Calculated properties

formula; space group; functional; remark; average volume per atom [Å^3/atom]; experiment
paramelaconite (Cu4O3); -; PBE+D3; -; 12.0; volume 12.09 Å³/atom (diffraction)
LiBa4Ga5Se12; P-421c; AM05; -; 27.6; volume 27.35 Å³/atom (93 K, diffraction)
hexagonal Y5Sn3; P6_3/mcm; r²SCAN+D4; -; 28.4; volume 28.03 Å³/atom (diffraction)
monoclinic Bi2MoO6; P2_1/c; PBE+D3; D3 may have made this false; 15.1; Bi2MoO6 (Pca21): volume 13.59 Å³/atom (diffraction)
2H-WSe2; -; PBE+U; -; 24.3; volume 20.15 Å³/atom (diffraction)
orthoferrite TbFeO3; -; PBEsol; -; 11.0; volume 11.39 Å³/atom (diffraction)
corundum-type Mg4Nb2O9; -; r²SCAN+D3; -; 10.6; volume 10.79 Å³/atom (diffraction)
wurtzite ZnO; P6_3mc; PBEsol; -; 11.8; volume 11.90 Å³/atom (293 K, diffraction)